revTPSS gives Pb<sub>3</sub>C<sub>2</sub>Ge in I-4m2, tetragonal a density of states within about 0.2 eV of the Fermi level of 0.247 states/eV per atom.
PBEsol predicts that Ga<sub>4</sub>AlPAs<sub>4</sub> in R3m, rhombohedral (+2% (0001) biaxial strain) has a strain normal to the (0001) plane of -0.915 %.
PBEsol predicts that SrZn<sub>2</sub>Ge<sub>2</sub> in I4/mmm, tetragonal has a volume of 19.9 Å³ per atom.
PET-OMAD-S (machine-learned potential) predicts that CuInO2 in R3m has a volume of 13.5 Å³ per atom. Measurements on CuInO2 (R-3m) find a volume of 13.60 Å³/atom (diffraction).
MACE-MPA-0 (machine-learned potential) predicts that NbTaCSi in R3m, rhombohedral has a volume of 14.3 Å³ per atom.
PBEsol predicts that MoRe<sub>3</sub> in I4/mmm, tetragonal has a density of 18.34 g/cm³, a mean distance to the nearest neighbour of 2.757 Å, a lattice constant a of 3.899 Å, a lattice constant c of 7.797 Å and a shortest distance from Mo to another atom of 2.757 Å.
HSE06@PBE gives GeBi<sub>2</sub>Sb<sub>2</sub>Te<sub>7</sub> in P-3m1, trigonal (ε_[11-20] = +1.5%, uniaxial) (remark: doubtful: the step to a band edge, which was taken from another method's bands, may not hold here) a calculated smallest direct gap of 0.362 eV.
PBEsol gives a nanosheet of platinum diselenide (uniaxially strained in-plane by +4%, normal to a shortest lattice vector) a mean distance to the nearest neighbour of 2.502 Å, a height between the outermost atoms of 2.534 Å, a shortest distance from Pt to its first shell of neighbours of 2.502 Å, a longest distance from Pt to its first shell of neighbours of 2.529 Å and a transverse strain in the plane of -1.081 %.
PBEsol gives B1 sodium fluoride (+1.5% biaxial strain parallel to (111), zero out-of-plane strain) a mean distance to the nearest neighbour of 2.337 Å, a shortest distance from Na to its first shell of neighbours of 2.337 Å and a longest distance from Na to its first shell of neighbours of 2.337 Å.
PBEsol predicts that PdNiSn<sub>2</sub> in Pmc2<sub>1</sub>, orthorhombic (ε_[010] = +1.5%, uniaxial) has a longest distance from Sn to its first shell of neighbours of 2.898 Å and a mean transverse strain of -0.504 %.
r2SCAN predicts that InAl<sub>2</sub>P<sub>3</sub> in Pmm2, orthorhombic (ε_[010] = +1%, uniaxial) has a calculated smallest direct gap of 1.815 eV.
GW (G0W0@PBE) gives aluminum antimonide a calculated band gap of 1.70 eV. Experimentally, AlSb (F-43m) has a band gap of 1.58 eV (sphalerite, 300 K, indirect).
PET-OMat-S (machine-learned potential) gives In<sub>8</sub>N<sub>5</sub>P<sub>3</sub> in P3m1, trigonal a shear modulus (Hill average) of 35.97 GPa, a Young's modulus (Hill average) of 94.47 GPa, an elastic constant C11 of 131.0 GPa, an elastic constant C12 of 55.93 GPa, an elastic constant C13 of 58.94 GPa and an elastic constant C33 of 150.8 GPa.
PET-OMat-S (machine-learned potential) gives Al6SbAs5 in P3m1 a lowest optical phonon at the zone centre (negative if imaginary) of 39.97 cm⁻¹.
PBEsol gives Al<sub>2</sub>PAs in R3m, rhombohedral a lowest optical phonon at the zone centre (negative if imaginary) of 85.25 cm⁻¹, a mean electronic relative permittivity of 8.899, a long-wavelength refractive index (mean over directions) of 2.983 and a birefringence (extraordinary less ordinary index) of 0.000.
optB88-vdW gives β-titanium a volume of 17.0 Å³ per atom. Experimentally, Ti (Im-3m) has a volume of 17.68 Å³/atom (298 K, diffraction).
PET-OMat-S (machine-learned potential) predicts that CdCoO<sub>3</sub> in P4/mmm, tetragonal (under 6 GPa) has a volume of 10.4 Å³ per atom.
WC predicts that Hg<sub>2</sub>Zn<sub>5</sub>S<sub>6</sub>Se in R3m, rhombohedral (remark: doubtful: the gap is so narrow that the bands may be crossed or inverted) has a calculated smallest direct gap of 0.104 eV.
WC gives a nanosheet of RuPO<sub>3</sub> a density of states at the Fermi level of 0.238 states/eV per atom, a spin polarisation near the Fermi level of -27.30 % and a largest spin moment on one atom of 0.794 μB.
LAK predicts that Ba<sub>2</sub>CuTeSe<sub>6</sub> in I4/m, tetragonal (remark: doubtful: it includes the strain energy of another functional's geometry) has a formation energy of -0.87 eV per atom.
r2SCAN gives 4H-silicon carbide in P6<sub>3</sub>mc, hexagonal an electron effective mass of 0.35 electron masses. Experiment gives it an electron mass of 0.36 m_e (4H, conductivity).
HSE06 gives FeCSe<sub>3</sub> in R-3c, rhombohedral a magnetic moment of 0.39 μB per atom.
PBE+D3(BJ) predicts that ZnSnO<sub>2</sub> in I4mm, tetragonal has a volume of 16.2 Å³ per atom.
LAK predicts that La<sub>2</sub>FeAlO<sub>6</sub> in P4/mmm, tetragonal has a magnetic moment of 0.47 μB per atom.